Relaxed structures from a DFT study of As on O's site in SrTiO3 (Pm-3m)

They can include metastable forms and reference structures, such as a clean host or a free molecule. Learned potentials proposed many of the starting structures, and made any amorphous part.

A periodic cell (AsO35Sr12Ti12, charge +5), relaxed in r2SCAN with forces of up to 0.24 eV/Å left:
60
Lattice="3.9067 7.8133 3.9067 3.9067 3.9067 -7.8133 -3.9067 7.8133 -3.9067" pbc="T T T"
Ti 1.901 9.747 -9.742
O 1.415 11.911 -9.741
O -1.828 9.85 -7.792
O 1.838 9.818 -7.79
O 2.19 13.706 -7.775
Sr 3.937 11.702 -7.748
O 2.57 5.826 -7.568
Sr -0.022 11.649 -7.564
As 3.938 5.329 -6.333
O 2.593 4.093 -5.89
O -1.883 7.814 -5.86
O 3.891 9.676 -5.926
Ti 5.768 9.748 -5.916
Ti -2.035 9.755 -5.944
O 0.02 13.626 -5.944
O 3.918 17.397 -5.932
O 1.795 7.811 -5.837
Ti 1.889 9.807 -5.824
O 2.033 11.734 -5.838
O 5.784 11.716 -5.839
Ti 1.967 13.677 -5.79
O 1.872 15.67 -5.838
Ti 1.658 5.999 -5.733
O -0.042 9.856 -5.625
O 3.986 13.765 -5.623
Sr 3.907 11.68 -3.98
O 1.819 5.849 -3.908
O -1.925 5.882 -3.921
Sr -0.111 7.837 -3.901
Sr 3.934 7.856 -3.858
O 2.126 9.777 -3.895
O 5.813 9.787 -3.903
Sr -0.008 11.799 -3.936
O 1.882 13.68 -3.917
Sr 3.839 15.685 -3.91
Sr -0.045 3.91 -3.838
O -2.542 9.688 -3.664
O 0.072 9.627 -2.144
O 3.87 13.473 -2.125
Ti 5.934 9.727 -2.001
Ti 2.095 9.781 -2.002
O -0.02 13.614 -2.048
Ti 1.888 13.591 -1.991
O -1.831 3.936 -1.908
O 1.839 3.931 -1.872
Ti 1.932 5.91 -1.937
O -0.058 6.114 -1.899
O 2.136 7.849 -1.948
O 3.991 9.992 -1.854
O -1.902 11.702 -1.939
O 1.86 11.702 -1.93
Ti -1.622 9.904 -1.778
Sr -0.025 15.278 -0.443
Sr -0.028 4.101 -0.103
Sr 3.913 7.794 -0.061
O 1.954 5.9 -0.011
O 1.831 9.782 0.025
Sr 0.087 11.74 0.074
O 3.904 9.668 1.772
Ti 1.967 9.754 1.865

A periodic cell (AsO35Sr12Ti12, charge +7), relaxed in r2SCAN with forces of up to 0.21 eV/Å left:
60
Lattice="3.9067 7.8133 3.9067 3.9067 3.9067 -7.8133 -3.9067 7.8133 -3.9067" pbc="T T T"
Ti 1.952 9.645 -9.7
O 2.008 7.781 -9.52
O 1.989 15.673 -9.531
O 0.752 13.482 -8.572
Sr -0.065 7.898 -7.804
O 1.901 9.963 -7.831
Sr 3.934 11.661 -7.754
Sr -0.08 11.553 -7.182
O 3.253 5.7 -6.979
O 1.929 7.832 -6.085
O 1.935 15.616 -6.089
Ti -2.016 9.675 -5.894
O 3.902 9.728 -5.854
Ti 5.785 9.804 -5.88
O 5.804 11.785 -5.879
O 3.909 13.74 -5.933
O 3.927 17.509 -5.907
As 3.952 4.641 -5.837
O -1.859 7.795 -5.761
Ti 1.935 9.786 -5.845
O 1.998 11.777 -5.833
O 0.008 13.684 -5.847
Ti 1.728 6.089 -5.685
O 0.022 9.727 -5.738
Ti 1.965 13.697 -5.67
O 2.436 3.989 -5.412
Sr 3.852 11.633 -3.988
Sr 0.059 3.886 -3.864
O 1.822 6.118 -3.9
O 1.971 9.682 -3.907
O -1.847 10.022 -3.882
O 5.874 9.977 -3.882
Sr 0.05 11.842 -3.919
O 1.984 13.829 -3.922
O 1.973 17.477 -3.873
Sr -0.071 7.901 -3.844
Sr 3.874 7.915 -3.826
O -2.365 7.88 -2.387
O 3.966 13.504 -2.21
Ti -1.697 10.027 -2.111
O 1.904 11.707 -2.118
O 0.019 13.628 -2.076
O 1.83 3.996 -1.996
Ti 5.929 9.653 -2.01
Ti 2.074 9.77 -2.01
Ti 1.922 5.912 -1.892
O -0.066 6.064 -1.922
O 3.985 9.922 -1.943
Ti 1.947 13.56 -1.908
O 2.045 7.887 -1.829
O -0.001 9.667 -1.746
Sr 0.013 15.398 -0.562
Sr 0.056 4.012 -0.083
Sr 3.913 7.809 -0.065
O 1.91 5.847 0.031
O 2.026 9.955 -0.018
Sr 0.084 11.794 0.003
O 2.027 13.508 -0.045
Ti 1.94 9.787 1.732
O 3.895 9.713 1.993

A periodic cell (AsO35Sr12Ti12, charge +1), relaxed in r2SCAN with forces of up to 0.26 eV/Å left:
60
Lattice="3.9067 7.8133 3.9067 3.9067 3.9067 -7.8133 -3.9067 7.8133 -3.9067" pbc="T T T"
O -0.035 9.943 -9.612
O 2.051 9.777 -7.819
Sr 3.933 11.693 -7.781
O 1.941 13.708 -7.782
Sr 3.937 15.627 -7.771
Sr 0.094 11.62 -7.643
Ti 1.497 5.815 -6.055
O 3.908 13.674 -6.075
O 1.62 7.827 -5.952
Ti 1.94 9.66 -5.877
O 2.013 11.718 -5.856
O 5.808 11.699 -5.856
O 5.824 15.633 -5.864
As 3.776 5.899 -5.776
O -1.945 7.852 -5.848
O 3.918 9.578 -5.798
Ti 5.876 9.703 -5.823
Ti -1.971 9.771 -5.802
O -0.038 9.861 -5.846
Ti 2.008 13.659 -5.844
O 1.995 15.649 -5.82
O 0.042 13.651 -5.706
O -0.175 5.874 -5.323
O 2.571 5.863 -4.291
Sr 3.85 11.58 -4.031
O 5.415 13.662 -3.972
Sr 3.852 15.753 -3.999
Sr 0.017 7.888 -3.877
O 5.975 9.741 -3.919
O 1.927 9.759 -3.917
Sr 0.066 11.714 -3.917
O 2.196 13.672 -3.866
O -1.949 9.807 -3.821
Sr 4.014 7.907 -3.728
O 0.052 5.807 -2.205
O 1.989 7.757 -2.058
O 0.012 13.781 -2.148
O 1.941 3.934 -2.019
Ti -1.92 5.928 -2.023
O 3.915 9.695 -2.01
Ti 2.042 9.776 -1.956
O 1.945 11.717 -1.958
O 5.523 11.701 -2.042
O -1.649 11.758 -1.955
Ti 1.902 13.679 -1.967
Ti 2.002 5.867 -1.871
O -1.729 7.793 -1.933
Ti -1.706 9.777 -1.875
Ti 5.888 9.828 -1.903
O -0.045 1.959 -1.772
O 0.138 9.708 -1.824
Sr -0.031 4.025 -0.144
O 1.817 5.865 -0.05
Sr 3.941 7.838 0.007
O 2.11 9.718 -0.008
O 5.753 9.787 0.035
Sr 3.877 11.644 0.048
O 1.642 13.683 0.034
Ti 1.916 9.758 1.915
Sr 3.866 7.725 3.8

A periodic cell (AsO35Sr12Ti12, charge +3), relaxed in r2SCAN with forces of up to 0.44 eV/Å left:
60
Lattice="3.9067 7.8133 3.9067 3.9067 3.9067 -7.8133 -3.9067 7.8133 -3.9067" pbc="T T T"
As 0.448 12.885 -10.075
O 1.91 7.861 -9.756
O -0.023 9.89 -9.821
Ti 1.931 9.76 -9.731
O 1.904 11.862 -9.548
O 2.129 5.846 -7.768
O 1.824 9.724 -7.785
O -1.857 9.8 -7.753
Sr 3.911 11.7 -7.776
O 2.332 13.849 -7.729
Sr 3.998 15.798 -7.666
Sr -0.05 11.569 -7.526
O 3.899 9.804 -6.024
Ti 1.74 5.856 -5.897
O -0.037 6.026 -5.938
O 5.779 7.868 -5.864
Ti -2.043 9.73 -5.929
O 1.939 11.727 -5.883
Ti 5.808 13.688 -5.899
O 2.117 7.758 -5.804
Ti 1.936 9.74 -5.808
Ti 1.98 13.723 -5.796
O 2.011 15.655 -5.793
O -0.029 9.717 -5.643
O 3.941 13.669 -5.631
Sr 0.044 11.806 -3.985
O 1.956 5.785 -3.93
O -1.943 5.923 -3.888
Sr -0.047 7.793 -3.899
Sr 3.919 7.848 -3.86
O 2.201 9.788 -3.921
O 5.77 9.799 -3.924
Sr 3.887 11.718 -3.946
O 1.875 13.668 -3.893
Sr 3.854 15.668 -3.904
O -2.416 9.63 -3.639
O 0.147 9.813 -2.333
O 3.939 5.88 -2.06
Ti 1.952 5.888 -2.002
O 1.941 7.809 -1.964
Ti 2.054 9.774 -1.961
Ti 5.867 9.84 -2.01
O -0.013 13.534 -1.966
Ti 1.887 13.629 -1.964
O 1.864 15.626 -1.963
O -0.037 5.933 -1.911
O 2.108 11.738 -1.924
O 5.608 11.716 -1.92
O 1.945 3.878 -1.833
O 3.921 9.649 -1.809
Ti -1.526 10.069 -1.714
Sr -0.06 3.973 -0.085
Sr 3.905 7.801 -0.082
O 2.024 5.877 -0.039
O 1.773 9.824 -0.004
Sr 3.887 11.712 0.022
Ti 1.845 5.877 1.834
O 3.865 9.788 1.828
O 1.924 7.821 1.86
Sr 3.744 7.603 3.426

A periodic cell (AsO35Sr12Ti12, charge +5), relaxed in r2SCAN with forces of up to 0.24 eV/Å left:
60
Lattice="3.9067 7.8133 3.9067 3.9067 3.9067 -7.8133 -3.9067 7.8133 -3.9067" pbc="T T T"
O 1.9 7.826 -9.612
As -0.051 11.752 -9.473
O 1.809 9.963 -7.878
O 1.875 13.605 -7.861
Sr -0.088 7.95 -7.799
Sr 3.824 11.743 -7.813
Sr 0.01 11.773 -6.908
O 3.813 5.735 -6.22
O 1.991 7.765 -6.151
O 3.871 17.794 -6.176
O 3.862 9.766 -5.972
O 5.777 7.811 -5.886
Ti 1.989 9.748 -5.9
O 2.012 15.689 -5.916
O -0.004 9.692 -5.78
Ti -1.967 9.783 -5.812
Ti 5.798 9.808 -5.838
O 5.793 11.804 -5.833
Ti 2.034 13.714 -5.78
O 3.933 13.738 -5.753
Ti 1.855 5.973 -5.729
O 2.032 11.737 -5.711
O 2.011 2.099 -3.996
O 2.003 9.603 -3.958
O 5.716 9.722 -3.981
O -1.952 9.842 -3.969
Sr 3.857 11.673 -3.954
Sr 0.048 3.91 -3.898
O 1.922 5.924 -3.949
Sr 3.932 7.784 -3.883
Sr -0.097 7.869 -3.908
O 1.913 13.776 -3.939
Sr -0.031 11.786 -3.799
O 5.999 11.825 -2.368
O -2.195 7.841 -2.26
O 3.955 13.626 -2.167
Ti 1.935 9.772 -2.088
O 1.904 11.711 -2.128
Ti -1.886 5.789 -1.958
O -0.051 9.75 -2.013
Ti 5.743 9.715 -1.98
Ti -1.898 9.878 -1.955
O -0.036 13.649 -1.989
Ti 1.965 13.63 -1.981
O 1.944 15.647 -2.019
O 1.824 3.985 -1.916
O -0.059 5.989 -1.946
O 3.873 6.018 -1.87
O 1.912 7.871 -1.897
O 3.886 9.836 -1.936
Ti 1.936 5.966 -1.83
O 1.878 9.904 -0.064
Sr -0.031 11.812 -0.054
O 2.058 13.55 -0.088
Sr 0.074 3.948 -0.036
O 1.902 5.916 0.014
Sr 3.917 7.808 -0.039
Ti 1.921 9.807 1.696
O 3.823 9.807 1.948
Sr 3.937 7.779 3.399

A periodic cell (AsO35Sr12Ti12, charge +7), relaxed in r2SCAN with forces of up to 0.21 eV/Å left:
60
Lattice="3.9067 7.8133 3.9067 3.9067 3.9067 -7.8133 -3.9067 7.8133 -3.9067" pbc="T T T"
O 1.671 11.768 -9.864
O -0.057 10.05 -9.82
As -0.057 11.776 -9.838
O 1.872 7.824 -9.638
O 1.866 9.911 -7.853
Sr -0.101 7.917 -7.79
Sr 3.877 11.733 -7.807
O 1.942 13.647 -7.841
Sr 0.04 11.763 -7.191
O 2.001 7.759 -6.123
O 3.83 5.713 -5.919
O 5.769 7.83 -5.871
Ti 1.981 9.777 -5.912
O 3.873 9.778 -5.905
O 5.803 11.794 -5.85
O 2.005 15.678 -5.887
Ti -1.943 9.819 -5.841
O -0.019 9.764 -5.809
Ti 5.788 9.808 -5.84
O 1.972 11.73 -5.774
Ti 2.038 13.688 -5.813
Ti 1.776 6.025 -5.66
O 3.935 13.706 -5.727
O 1.959 2.112 -3.982
O 1.965 9.638 -3.958
Sr 3.825 11.668 -3.979
Sr -0.002 3.894 -3.887
O 1.868 5.935 -3.906
Sr 3.917 7.815 -3.886
Sr -0.127 7.891 -3.915
O -2.035 9.77 -3.923
O 5.844 9.774 -3.941
Sr -0.004 11.781 -3.87
O 1.916 13.722 -3.942
O 6.023 11.84 -2.263
Ti 1.927 9.755 -2.092
O 1.907 11.715 -2.064
O 3.932 13.599 -2.127
O 1.974 15.657 -2.076
O -0.036 9.737 -2.022
Ti 5.692 9.667 -1.958
O 3.88 9.844 -1.969
O -0.032 13.638 -2.044
Ti 1.93 13.604 -2.015
O 1.917 3.969 -1.931
Ti -1.833 5.738 -1.949
O 3.889 5.947 -1.933
O -0.045 5.96 -1.943
O 1.952 7.861 -1.907
Ti -1.835 9.938 -1.935
Ti 1.973 5.948 -1.838
Sr 0.094 3.964 -0.05
Sr 3.914 7.784 -0.083
O 1.87 9.878 -0.072
Sr -0.012 11.806 -0.053
O 1.901 5.902 0.011
O 1.944 13.656 -0.029
Ti 1.913 9.793 1.686
O 3.808 9.841 1.954
Sr 3.983 7.776 3.185

A periodic cell (AsO77Sr26Ti26, charge +5), relaxed in r2SCAN with forces of up to 0.25 eV/Å left:
130
Lattice="11.72 3.9067 0 0 11.72 -3.9067 3.9067 0 11.72" pbc="T T T"
O 1.74 11.735 -2.246
O 11.712 13.872 -2.214
O 7.846 9.772 -1.987
O 9.845 11.728 -1.952
O 0.021 5.833 -1.91
O 1.897 7.84 -1.865
O 5.875 7.825 -1.931
Ti 2.055 9.677 -1.915
Ti 9.824 9.686 -1.908
Ti 5.932 9.77 -1.936
O 3.894 9.851 -1.893
O 5.927 11.721 -1.931
Ti 9.703 13.548 -1.947
O 7.85 13.737 -1.908
O 2.093 2.077 -0.022
Sr 7.773 3.81 -0.005
Sr 3.973 3.923 -0.02
O 2.028 5.775 0.016
O 5.812 5.869 0.023
Sr 3.956 7.786 0.044
Sr 7.765 7.865 0.013
Sr 11.827 7.865 -0.015
O 5.913 9.744 0.002
O 9.755 9.833 0.008
O 1.845 9.906 -0.01
Sr 7.808 11.674 0.045
O 9.883 13.775 -0.038
Sr 3.944 11.678 0.055
Sr 11.739 11.733 0.064
O 9.95 3.992 1.536
O 11.662 5.723 1.573
O 7.905 5.765 1.775
O 9.844 7.732 1.783
Ti 2.075 2.045 1.894
O 5.84 3.87 1.917
O 2.007 7.793 1.877
O 3.929 9.71 1.905
O 11.746 9.771 1.92
O 5.863 11.695 1.939
O 7.821 13.621 1.917
O 3.898 1.854 2.008
Ti 5.89 1.934 1.998
O 1.919 3.87 2.046
O 3.937 5.82 2.025
Ti 5.845 5.828 1.995
Ti 1.962 5.89 1.981
O 5.91 7.766 1.98
Ti 2.034 9.715 2.041
Ti 5.906 9.733 1.976
O 7.846 9.705 1.984
Ti 9.795 9.783 1.956
O 9.744 11.694 1.956
Ti 9.694 5.933 2.131
O 11.728 13.548 2.132
Ti 9.745 13.616 2.059
O 2.047 11.713 2.166
As 11.695 3.952 2.27
O 1.833 1.794 3.881
O 5.874 1.969 3.907
Sr 3.987 3.938 3.935
O 6.002 5.786 3.899
O 9.799 5.811 3.912
Sr 3.954 7.786 3.944
O 9.838 9.677 3.885
O 5.855 9.764 3.889
O 13.657 9.802 3.909
Sr 3.976 11.656 3.852
Sr 7.812 11.682 3.935
Sr 11.733 11.688 3.945
O 9.702 13.619 3.93
O 13.755 13.569 3.93
Sr 7.821 3.85 4.02
Sr 7.792 7.845 3.971
Sr 11.762 7.846 3.983
Sr 11.745 3.856 4.837
O 3.918 1.955 5.804
O 3.947 5.849 5.824
Ti 13.742 5.897 5.775
O 5.902 7.785 5.779
O 13.734 7.793 5.753
O 7.845 9.756 5.786
O 5.9 11.717 5.85
O 11.721 13.658 5.796
Ti 5.888 1.924 5.885
O 5.906 3.895 5.907
Ti 5.904 5.838 5.896
O 7.852 5.87 5.931
O 9.755 7.795 5.881
O 3.926 9.698 5.86
Ti 5.927 9.69 5.874
O 11.744 9.711 5.914
Ti 13.71 9.746 5.877
Ti 9.793 9.753 5.869
O 9.79 11.686 5.851
O 13.675 11.669 5.904
Ti 9.777 13.637 5.899
Ti 13.679 13.587 5.898
O 9.703 3.894 6.02
Ti 9.762 5.898 6.042
O 11.74 5.932 5.992
Sr 3.977 11.622 7.337
O 5.825 1.923 7.812
Sr 3.998 3.928 7.79
O 5.859 5.932 7.826
O 13.728 6.007 7.817
Sr 3.943 7.778 7.808
Sr 11.718 7.845 7.82
O 13.74 9.642 7.843
O 5.969 9.661 7.781
O 9.729 9.755 7.822
Sr 7.846 11.685 7.792
Sr 11.724 11.652 7.802
O 9.785 13.624 7.822
O 13.582 13.583 7.78
Sr 7.846 3.894 7.861
O 9.831 5.889 7.893
Sr 7.849 7.804 7.851
Sr 11.718 3.862 8.01
Ti 13.708 5.874 9.579
O 7.828 1.944 9.746
O 5.886 3.917 9.685
Ti 5.927 1.949 9.769
O 9.791 3.902 9.788
O 13.684 3.94 9.79
Ti 5.898 5.817 9.791
O 7.831 5.891 9.759
O 3.884 1.976 9.904
Ti 9.791 5.871 9.861
O 11.797 5.851 9.945
O 13.682 7.762 10.02

A periodic cell (AsO77Sr26Ti26, charge +7), relaxed in r2SCAN:
130
Lattice="11.72 3.9067 0 0 11.72 -3.9067 3.9067 0 11.72" pbc="T T T"
O 5.776 13.624 -3.899
O 1.481 11.806 -2.4
O 9.638 11.709 -2.107
Ti 1.929 9.63 -1.951
O 7.797 9.692 -1.976
Ti 9.743 9.698 -1.958
Ti 5.827 9.816 -1.974
O 11.712 9.853 -1.956
O 3.829 10.007 -2
Ti 9.808 13.509 -1.966
O 7.869 13.914 -1.989
O 2.072 7.827 -1.858
O 6.015 11.756 -1.914
O 11.705 13.502 -1.946
Sr 7.71 3.793 -0.12
Sr 3.989 4.014 -0.147
Sr 7.68 7.908 -0.067
Sr 11.775 7.987 -0.116
O 2.129 2.178 -0.017
O 2.005 5.767 0
O 5.766 5.931 -0.022
Sr 3.913 7.807 0.007
O 5.799 9.726 -0.022
O 1.919 9.936 -0.023
O 9.769 9.909 -0.024
Sr 7.793 11.69 0.002
Sr 11.706 11.698 0.016
O 9.73 13.558 0.018
Sr 3.983 11.591 0.068
O 11.042 5.779 0.821
O 7.829 5.615 1.665
Ti 2.27 2.192 1.757
O 1.914 7.818 1.816
O 9.613 7.817 1.753
Ti 5.981 1.973 1.944
O 5.69 3.892 1.871
O 11.721 9.679 1.926
O 7.804 9.832 1.902
Ti 9.73 9.831 1.927
O 5.781 11.716 1.902
As 11.751 4.736 1.965
Ti 5.767 5.839 1.954
Ti 1.921 5.931 1.962
O 3.91 5.96 2.01
O 5.982 7.789 1.989
Ti 1.971 9.712 1.987
O 3.892 9.688 1.977
Ti 5.881 9.719 1.954
O 7.771 13.609 2.028
Ti 9.669 13.615 2.007
O 2.095 3.929 2.136
Ti 9.465 6.076 2.118
O 9.773 11.698 2.058
O 11.702 13.589 2.064
O 3.908 1.744 2.204
O 10.272 3.992 2.344
O 12.494 5.721 3.144
Sr 3.94 11.611 3.811
O 5.967 2.023 3.905
Sr 4.019 3.99 3.947
O 5.997 5.785 3.873
O 9.602 6.05 3.896
Sr 3.916 7.8 3.924
O 9.738 9.664 3.881
O 5.893 9.811 3.876
O 13.628 9.924 3.9
Sr 7.765 11.69 3.9
Sr 11.665 11.72 3.919
O 13.643 13.615 3.911
O 9.752 13.714 3.923
Sr 7.798 3.857 4.003
Sr 7.73 7.908 3.999
Sr 11.659 7.972 3.996
Sr 11.655 3.644 4.487
O 3.814 1.972 5.626
O 13.638 7.757 5.575
O 3.889 9.701 5.718
Ti 5.811 1.913 5.797
O 9.693 3.893 5.849
O 3.906 5.834 5.803
O 11.736 5.822 5.791
O 5.848 7.79 5.751
Ti 5.88 9.677 5.839
Ti 13.675 9.729 5.84
O 9.703 11.712 5.792
Ti 9.697 13.647 5.843
Ti 13.606 13.562 5.847
O 5.87 3.904 5.915
O 13.686 3.949 5.904
Ti 5.885 5.834 5.867
O 9.786 7.811 5.947
O 7.799 9.728 5.856
Ti 9.751 9.768 5.852
O 11.708 9.772 5.872
O 5.887 11.737 5.87
O 11.699 13.622 5.874
O 7.83 5.88 5.962
Ti 9.744 5.887 5.972
Ti 13.635 5.884 5.974
O 13.665 11.699 6
Sr 3.903 11.47 7.24
Sr 7.832 11.677 7.714
O 5.691 1.908 7.782
Sr 7.816 3.903 7.8
Sr 3.975 3.973 7.769
O 9.905 5.825 7.829
O 5.812 5.96 7.8
O 13.68 6.079 7.793
Sr 3.901 7.743 7.775
Sr 7.805 7.814 7.823
Sr 11.618 7.892 7.827
O 13.684 9.548 7.797
O 5.804 9.658 7.774
O 9.734 9.841 7.804
Sr 11.67 11.666 7.775
O 13.701 13.837 7.818
Sr 11.648 3.813 7.904
Ti 5.842 1.944 9.642
O 5.794 3.932 9.644
Ti 13.68 5.877 9.61
O 7.774 2.003 9.667
O 13.615 3.979 9.721
Ti 5.873 5.821 9.739
O 7.823 5.813 9.674
O 9.67 7.845 9.697
O 3.869 1.933 9.846
O 9.81 3.914 9.799
Ti 9.765 5.893 9.794
O 11.787 5.927 9.934
O 13.718 7.773 10.017

A periodic cell (AsO77Sr26Ti26, charge +6, atomic moments summing to 0.8 μB), relaxed in r2SCAN with forces of up to 0.16 eV/Å left:
130
Lattice="11.72 3.9067 0 0 11.72 -3.9067 3.9067 0 11.72" pbc="T T T"
O 5.855 13.639 -3.894
O 1.705 11.75 -2.165
O 11.696 13.923 -2.127
O 7.84 9.778 -1.974
O 0.016 5.828 -1.916
O 1.88 7.843 -1.886
O 5.868 7.828 -1.922
Ti 2.073 9.659 -1.913
Ti 9.822 9.678 -1.911
Ti 5.938 9.773 -1.942
O 3.89 9.855 -1.907
O 5.918 11.724 -1.936
O 9.845 11.726 -1.94
Ti 9.663 13.527 -1.937
O 7.835 13.737 -1.926
O 2.07 2.026 -0.002
Sr 7.746 3.812 -0.028
Sr 3.964 3.934 -0.029
O 2.011 5.803 0.02
O 5.808 5.858 0.026
Sr 7.754 7.872 0.009
Sr 11.823 7.884 -0.027
O 5.895 9.755 0.008
O 9.76 9.825 0.01
O 1.859 9.888 -0.009
O 9.86 13.792 -0.041
Sr 3.955 7.784 0.051
Sr 3.953 11.677 0.062
Sr 7.795 11.67 0.055
Sr 11.733 11.724 0.072
O 9.947 3.993 1.582
O 11.655 5.713 1.613
O 7.896 5.759 1.783
O 9.849 7.734 1.794
Ti 2.094 2.079 1.911
O 5.833 3.872 1.94
O 1.998 7.801 1.896
O 3.921 9.721 1.93
O 11.739 9.775 1.936
O 9.74 11.702 1.95
O 7.816 13.636 1.936
O 3.896 1.859 2.023
Ti 5.877 1.933 1.995
O 1.915 3.884 2.031
O 3.928 5.825 2.023
Ti 5.821 5.83 1.994
Ti 1.948 5.909 1.983
O 5.902 7.769 1.971
Ti 2.017 9.726 2.036
Ti 5.901 9.728 1.972
O 7.842 9.705 1.975
Ti 9.785 9.802 1.954
O 5.866 11.697 1.961
As 11.677 3.971 2.121
O 2.014 11.711 2.137
Ti 9.741 13.634 2.056
O 11.719 13.57 2.104
Ti 9.658 5.963 2.155
Sr 3.967 11.656 3.824
O 1.805 1.807 3.872
O 5.88 1.955 3.911
O 5.986 5.812 3.905
O 9.797 5.804 3.919
Sr 3.941 7.791 3.946
O 5.873 9.742 3.897
O 9.813 9.689 3.889
O 13.659 9.798 3.913
Sr 7.809 11.684 3.933
Sr 11.723 11.699 3.941
O 9.714 13.621 3.932
O 13.717 13.59 3.934
Sr 3.982 3.947 3.951
Sr 7.797 3.853 4.028
Sr 7.778 7.854 3.984
Sr 11.756 7.867 3.989
Sr 11.74 3.846 4.745
O 3.904 1.942 5.798
O 3.939 5.86 5.836
Ti 13.723 5.892 5.773
O 5.901 7.79 5.824
O 13.721 7.792 5.764
O 3.919 9.695 5.823
O 7.834 9.753 5.824
O 5.897 11.719 5.814
O 11.717 13.658 5.83
Ti 5.881 1.925 5.881
O 5.886 3.897 5.889
Ti 5.901 5.833 5.897
O 7.848 5.856 5.929
O 9.755 7.793 5.875
Ti 5.922 9.689 5.859
O 11.736 9.718 5.903
Ti 13.705 9.744 5.876
Ti 9.792 9.755 5.866
O 9.776 11.69 5.86
O 13.664 11.676 5.911
Ti 9.77 13.642 5.897
Ti 13.666 13.581 5.89
O 9.727 3.895 6.01
Ti 9.765 5.893 6.042
O 11.732 5.906 5.972
Sr 3.983 11.607 7.246
O 5.807 1.949 7.816
Sr 3.986 3.927 7.789
O 5.858 5.908 7.831
O 13.712 5.989 7.809
Sr 3.937 7.761 7.79
Sr 7.848 7.802 7.843
Sr 11.715 7.846 7.814
O 5.908 9.719 7.805
O 13.724 9.654 7.845
O 9.737 9.751 7.825
Sr 11.712 11.649 7.793
Sr 7.856 11.686 7.775
O 13.633 13.604 7.801
Sr 7.842 3.899 7.855
O 9.828 5.893 7.892
Sr 11.712 3.856 7.983
Ti 13.694 5.872 9.573
O 7.818 1.948 9.749
O 5.885 3.914 9.721
Ti 5.924 1.952 9.757
O 9.78 3.903 9.784
O 13.672 3.945 9.8
Ti 5.896 5.814 9.788
O 7.824 5.898 9.763
O 3.872 1.983 9.908
Ti 9.786 5.875 9.859
O 11.788 5.859 9.949
O 13.673 7.764 10.007

A periodic cell (AsO35Sr12Ti12, charge +7), relaxed in HSE06:
60
Lattice="3.9067 7.8133 3.9067 3.9067 3.9067 -7.8133 -3.9067 7.8133 -3.9067" pbc="T T T"
O 1.483 11.771 -10.197
Ti 1.947 9.621 -9.683
O 2.022 15.688 -9.572
O 2.039 7.774 -9.541
O 0.775 13.509 -8.592
Sr -0.063 7.894 -7.791
O 1.9 9.938 -7.835
Sr 3.929 11.655 -7.771
Sr -0.083 11.567 -7.191
O 3.23 5.734 -6.963
O 1.906 15.609 -6.073
O 1.9 7.841 -6.042
Ti -2.029 9.657 -5.911
O 3.914 9.732 -5.852
Ti 5.767 9.813 -5.887
O 5.798 11.788 -5.868
O 3.911 13.748 -5.934
O 3.921 17.402 -5.899
As 3.952 4.699 -5.843
O -1.863 7.817 -5.76
Ti 1.913 9.79 -5.834
O 2.001 11.779 -5.842
O 0.004 13.674 -5.832
Ti 1.707 6.109 -5.668
O 0.038 9.755 -5.745
Ti 1.971 13.69 -5.656
O 2.49 3.977 -5.428
Sr 3.858 11.636 -3.971
Sr 0.066 3.882 -3.862
O 1.822 6.105 -3.904
O 1.989 9.709 -3.907
O -1.841 10.009 -3.877
O 5.879 9.957 -3.874
Sr 0.046 11.852 -3.914
O 1.989 13.807 -3.932
O 1.979 17.482 -3.864
Sr -0.081 7.903 -3.829
Sr 3.877 7.913 -3.826
O 3.967 13.517 -2.192
Ti -1.675 10.051 -2.126
O 1.905 11.711 -2.099
O 0.035 13.651 -2.076
O 1.834 4.023 -1.994
Ti 5.957 9.626 -2.023
Ti 2.101 9.76 -2.019
Ti 1.921 5.906 -1.886
O -0.079 6.059 -1.921
O 2.047 7.896 -1.852
O 3.977 9.911 -1.942
Ti 1.932 13.543 -1.89
O -0.006 9.672 -1.761
Sr 0 15.405 -0.559
Sr 0.062 4.015 -0.091
Sr 3.909 7.802 -0.072
O 2.011 13.512 -0.054
O 1.905 5.875 0.031
O 2.024 9.932 -0.011
Sr 0.082 11.783 -0.005
Ti 1.935 9.78 1.714
O 3.902 9.706 1.982

A periodic cell (AsO35Sr12Ti12, charge +6, net moment 1 μB), relaxed in HSE06 with forces of up to 0.30 eV/Å left:
60
Lattice="3.9067 7.8133 3.9067 3.9067 3.9067 -7.8133 -3.9067 7.8133 -3.9067" pbc="T T T"
O 1.677 11.76 -9.988
O 1.884 7.836 -9.653
As -0.066 11.766 -9.635
O 1.835 9.92 -7.865
O 1.899 13.64 -7.867
Sr -0.098 7.932 -7.774
Sr 3.848 11.737 -7.803
Sr 0.02 11.788 -7.036
O 3.818 5.715 -6.123
O 1.992 7.767 -6.109
O 3.854 17.839 -6.11
O 5.778 7.812 -5.898
Ti 1.996 9.768 -5.906
O 3.86 9.771 -5.938
O 2.003 15.688 -5.899
O -0.01 9.745 -5.805
Ti -1.944 9.793 -5.788
Ti 5.788 9.805 -5.822
O 2.003 11.735 -5.755
O 5.803 11.797 -5.839
Ti 2.057 13.7 -5.765
O 3.931 13.726 -5.764
Ti 1.812 6.009 -5.686
O 1.991 2.103 -4.014
O 5.763 9.737 -3.989
O -1.978 9.805 -3.965
Sr 3.843 11.677 -3.962
Sr 0.036 3.899 -3.881
O 1.902 5.923 -3.938
Sr 3.924 7.793 -3.875
Sr -0.112 7.885 -3.911
O 1.976 9.647 -3.95
O 1.933 13.746 -3.95
Sr -0.015 11.788 -3.817
O 6.021 11.831 -2.322
Ti 1.931 9.75 -2.101
O 1.908 11.714 -2.09
O 3.953 13.615 -2.137
O -0.053 9.748 -2.011
O 3.883 9.834 -1.966
Ti 1.949 13.598 -1.975
O -0.028 13.655 -2.017
O 1.95 15.66 -2.046
O 1.873 3.977 -1.922
Ti -1.855 5.757 -1.942
O -0.069 5.971 -1.948
O 3.871 5.975 -1.885
O 1.923 7.867 -1.919
Ti 5.709 9.681 -1.948
Ti -1.864 9.913 -1.918
Ti 1.965 5.959 -1.811
Sr 3.921 7.781 -0.05
O 1.886 9.877 -0.062
O 2.012 13.607 -0.084
Sr 0.09 3.946 -0.034
O 1.884 5.918 0.003
Sr -0.02 11.815 -0.045
Ti 1.923 9.79 1.676
O 3.805 9.822 1.956
Sr 3.957 7.779 3.305
